Computed values

When the (010) surface of CuNaO2 (C2/m) (5.5 Å thick) is calculated with DFT-PBE, the calculated electronic band gap is 0.00 eV.
We ran PBEsol+D3(BJ) on AsGa3Sb2 (Imm2) and found that its calculated electronic band gap is 0.00 eV.
We ran DFT (LDA) on AlGaN2 (Pmc2_1) and found that its calculated electronic band gap is 3.13 eV.
We ran HSE03 on a (110) film of Mg2Pb (about 10 Å thick, with Cd for the outermost Pb) and found that its calculated electronic band gap is 0.00 eV.
We ran PBE+D3(BJ) on Sn3GeS7Se (P3m1) and found that its calculated electronic band gap is 0.19 eV.
We ran HSE06@PBE on an isolated sheet of ε-InSe (thickness of 2 layers) and found that its calculated electronic band gap is 1.68 eV. Measurements on InSe (P-6m2) find an optical gap of 2.84 eV (film, 1 layer, 300 K, photoluminescence).
We ran DFT (r2SCAN) on BInP2 (R3m) (remark: doubtful: so small a gap may close between the k-points) and found that its calculated electronic band gap is 0.05 eV.
We ran hybrid DFT (HSE06) on the (11-20) surface of CdHgS2 (P3m1) (8.3 Å thick) and found that its calculated electronic band gap is 2.32 eV.
We ran HSE06@PBE on the (010) surface of As4Ga5Sb (Cm) (8.2 Å thick) and found that its calculated electronic band gap is 1.50 eV.
When BGa2Ti6 (P-62m) is calculated with DFT-PBE, the calculated electronic band gap is 0.00 eV.
When a sheet of Ge2SSe (Pmc21) (1 layer) is calculated with rev-vdW-DF2, the calculated electronic band gap is 1.31 eV. Experimentally, bulk Ge2SSe (alloy, Pnma) has a band gap of 1.38 eV (polarised absorption and photoreflectance).
We ran HSE06@PBE on Bi4CaCdO12 (Pm) and found that its calculated electronic band gap is 1.04 eV.